Calculated properties

| Formula | Space group | Case | Theory | Remark | Result | lab value |
|---|---|---|---|---|---|---|
| L12 TaRh3 | - | +4.5% shear strain between [110] and [001] | rSCAN | - | electronic DOS in a window of about ±0.2 eV centered on the Fermi energy 0.518 states/eV per atom; mean magnitude of the group velocity on the Fermi surface 5.421 10⁵ m/s; elastic strain energy 18.47 meV/atom; shear stress component 8.924 GPa | - |
| Cd2AsI | No. 122 | at 3 GPa | GGA-PBEsol | without LO-TO splitting | maximum zone-center phonon frequency (no LO-TO splitting) 265 1/cm | - |
| LaRu2Si2B | No. 123 | on the lattice of LaRu2Al2B | SCAN | - | electronic DOS in a window of about ±0.2 eV centered on the Fermi energy 0.398 states/eV per atom | - |
| InTe-II | - | -1% uniaxial strain along [111] | N12 | - | cell volume per atom 29.5 Å³ per atom | unstrained InTe (Fm-3m): volume 29.22 Å³/atom (diffraction) |
| Zr4Cu3PdAl4 | No. 10 | - | EAM (force field) | - | polycrystalline shear modulus in the Voigt-Reuss-Hill approximation 34.03 GPa; E_VRH 92.97 GPa; maximum phonon frequency at Γ (simulation cell) 391.7 1/cm; formation energy referenced to the Imma phases of ZrCuAl and ZrPdAl 1.069 meV/atom; Poisson's ratio (Hill) 0.366; polycrystalline longitudinal sound velocity 5.057 km/s | - |
| Sr2LaBiO6 | No. 148 | - | SevenNet-l3i5 (machine-learned potential) | without LO-TO splitting | maximum zone-center phonon frequency (no LO-TO splitting) 597 1/cm | - |
| NaSbSe2 | No. 166 | +0.75% biaxial strain in the (11-20) plane | PET-OMat-S (machine-learned potential) | - | min. optical phonon freq. at Γ (imag. as negative) 55.40 1/cm | - |
| CaCu | No. 63 | - | SevenNet-0 (machine-learned potential) | - | min. optical phonon freq. at Γ (imag. as negative) 102.3 1/cm | - |